DFT results

Calculations on neutral interstitial Mg (Mg_{i}) in rhombohedral ordered Mg0.5Cd0.5SnO3 [R3] (40 atoms per supercell) with PBE yield a largest atomic shift in the host crystal of 0.429 angstrom. With PBEsol, we obtain for the (010) surface of MoP2 [Cmc21] (22.3 Å film) a density of electronic states g(E) within roughly 0.2 eV on either side of the Fermi level of 0.217 states/eV per atom. With r2SCAN, we obtain for a B substitutional on C (B_{C}) in niobium indium carbide MAX phase (1 out of 8) an a-axis lattice constant of 3.191 angstrom, a lattice constant c of 14.43 angstrom, a ⟨d⟩ from the doped site to its 6 NNs of 2.221 angstrom and a volume change per atom of 0.483 %. Calculations on orthorhombic Mg3AsSb [Pmm2] with PBEsol yield an average volume per atom of 26.7 Å^3/atom. With PBE, we obtain for calcite-type nickelous carbonate a maximum local spin moment of 1.555 μ_B. Experimentally, it has an ordered moment of 1.9 μB (for Ni, at 4.5 K, by neutron diffraction, on a powder). With HSE06@PBE, we obtain for rhombohedral sodium bismuth disulfide [R-3m] a calculated energy gap of 2.11 eV. In experiments on NaBiS2 (alloy, Fm-3m), the band gap is 1.4 eV (nanostructure, optical absorption). Calculations on rhombohedral ordered CdSe0.5Te0.5 [R3m] with PBEsol yield an average volume per atom of 31.2 Å^3/atom. With PBE, we obtain for the (11-20) surface of HfZr [P-6m2] (9.5 Å film) (remark: doubtful) a density of electronic states g(E) within roughly 0.2 eV on either side of the Fermi level of 0.889 states/eV per atom. With rev-vdW-DF2, we obtain for a sheet of MoSn2S6 [R-3] (1 layer) an a-axis lattice constant of 6.362 angstrom. With ADP (force field), we obtain for orthorhombic ZrNb3 [Cmmm] (remark: doubtful: it relaxed to a cell whose proportions differ from the given one's by over 8%) an average volume per atom of 18.9 Å^3/atom. With PBEsol, we obtain for a (001)-oriented surface of MoAlB MAB phase (7.7 Å thick film) a density of electronic states g(E) within roughly 0.2 eV on either side of the Fermi level of 0.502 states/eV per atom. Calculations on a (100)-oriented surface of tetragonal tetrapalladium sulfide [P-42_1c] (10.1 Å thick film) with PBE yield a density of electronic states g(E) within roughly 0.2 eV on either side of the Fermi level of 0.920 states/eV per atom. Calculations on the (11-20) surface of YScAlN3 [P3m1] (8.0 Å film) with PET-MAD-S 1.6 (machine-learned potential) yield a surface energy γ of 2.30 J/m^2. Calculations on a 2D form of rhombohedral carbon [R-3m] (3 ML) with rev-vdW-DF2 (remark: doubtful) yield a work function Φ of 4.45 eV. As measured, C (graphene, P63/mmc) has a work function of 4.6 eV (monolayer). With r2SCAN, we obtain for In4PAsSb2 [Cm] (under +3% of biaxial strain in the (001) plane (on the ordered crystal's own axes)) a density of electronic states g(E) within roughly 0.4 eV on either side of the Fermi level of 0.044 states/eV per atom. Calculations on a (11-20)-oriented surface of rhombohedral InGaAsBi [R3m] (11.0 Å thick film) with PBE yield an IP of 4.26 eV. Calculations on a (110)-oriented surface of monoclinic ordered GaP0.5As0.5 [C2/m] (7.6 Å thick film) with SCAN yield a work function Φ of 5.30 eV. Calculations on a neutral Fe vacancy (V_{Fe}) in tetragonal Fe2Ni [I4/mmm] (27 atoms per supercell) with PBE yield an average outward displacement of the defect's nearest neighbors of -0.036 angstrom and a largest atomic shift in the host crystal of 0.130 angstrom. With PBE, we obtain for a (001)-oriented surface of monoclinic disilver carbonate (4.9 Å thick film) (remark: doubtful: it includes the strain energy of another functional's geometry) a surface energy γ of 0.36 J/m^2. With PBEsol, we obtain for hexagonal ThNiIn [P-62m] an average volume per atom of 20.8 Å^3/atom. With MACE-MPA-0+D3(BJ) (machine-learned potential), we obtain for Mg3ZnSiGeO8 [P3m1] a compression modulus of 114 GPa. Calculations on cubic Na2PtH6 [Fm-3m] with vdW-DF-C09 yield a calculated largest eigenvalue gap in the neighborhood of the Fermi level of 3.502 eV and a calculated electronic gap between occupied and empty levels of 3.502 eV. Calculations on a N substitutional on O (N_{O}) (3-fold site) in orthorhombic ordered Sn0.5Si0.5O2 [Cmmm] (1 out of 16) with HSE06@PBE (remark: doubtful) yield a calculated largest eigenvalue gap in the neighborhood of the Fermi level of 2.378 eV. Calculations on Zn substituting for Si in Co3NiSi8 [Pm-3m] (1 in 16) with PET-OMAD-S (machine-learned potential) yield a substitution energy of 1.08 eV.